Simulation summary

[r2SCAN meta-GGA] HfTiO4 (hafnium titanate) (P21212): incompressibility = 219 GPa [observed: HfTiO4 (columbite-type (alpha-PbO2), disordered cations, Pbcn): bulk modulus = 147 GPa (ceramic, 300 K, high-pressure x-ray diffraction)]
[r2SCAN+U] ZnV3O(PO4)3 (P21) (remark: the magnetic order is undecided): magnetic moment per atom = 0.30 μB per atom
[r2SCAN+rVV10] TlBrCl (Fmm2): ρ_calc = 5.10 g/cm³, E_hull (compound itself excluded from the hull) = 28 meV/atom, cohesive energy (E_coh) = 2.55 eV atom⁻¹
[r2SCAN meta-GGA] α-gadolinium metaborate (remark: the magnetic order is undecided): maximum on-site magnetic moment = 6.88 Bohr magnetons, Js = 0.83 T, E(lowest non-FM order) − E(FM) = 0.0 meV per magnetic atom